When Pt (Fm-3m) is measured, the volume is 15.09 Å³/atom (diffraction).
Q: What does GGA-PBE give for Pt [Fm-3m]?
A: The V/N is 15.7 Å^3/atom.

Q: What does GGA-PBE give for Ge₅Sn₃ [P3m1]?
A: The V/N is 28.4 Å^3/atom.

Task: estimate the SevenNet-0 (machine-learned potential) result for Ca₂F₆Pb [P3̄m1] (+1% biaxial strain in the (11-20) plane).
Answer: V/N 15.3 Å^3/atom

Experiment gives O7Sc2Si2 (C2/m) a volume of 11.47 Å³/atom (diffraction).
Q: What does GGA-PBEsol give for O₇Sc₂Si₂ [P2₁/m]?
A: The V/N is 11.1 Å^3/atom.

Measurements on Nb (Im-3m) at ambient pressure find a volume of 18.07 Å³/atom (diffraction).
Task: estimate the GGA-PBE result for body-centered cubic Nb (at 4 GPa).
Answer: V/N 17.7 Å^3/atom

In the lab, NiFe (P4/mmm) shows a volume of 11.49 Å³/atom (diffraction).
Q: What does GGA-PBEsol give for NiFe [R-3m]?
A: The V/N is 10.9 Å^3/atom.

Q: What does GGA-PBEsol give for Li2TaNbO6 [R-3] (-1% biaxial strain in the (0001) plane)?
A: The V/N is 10.4 Å^3/atom.

Task: estimate the GGA-PBE result for Au₂GeNa₂Pb [Cm] (+3% biaxial strain in the (001) plane).
Answer: V/N 24.4 Å^3/atom

Task: estimate the GGA-PBEsol result for In2GaTlTe6 [P-6m2].
Answer: V/N 34.0 Å^3/atom

Task: estimate the PBE+U result for B₃Co₅FO₉ [Cm].
Answer: V/N 10.2 Å^3/atom

Experimentally, CoFe (Pm-3m) has a volume of 11.66 Å³/atom (diffraction).
Q: What does GGA-PBE give for B2 CoFe [Pm-3m]?
A: The V/N is 11.5 Å^3/atom.

When unstrained TiPdGe (P-62m) is measured, the volume is 15.52 Å³/atom (293 K, diffraction).
Task: estimate the SevenNet-0 (machine-learned potential) result for TiPdGe [P-62m] (-2% biaxial strain in the (0001) plane).
Answer: V/N 15.7 Å^3/atom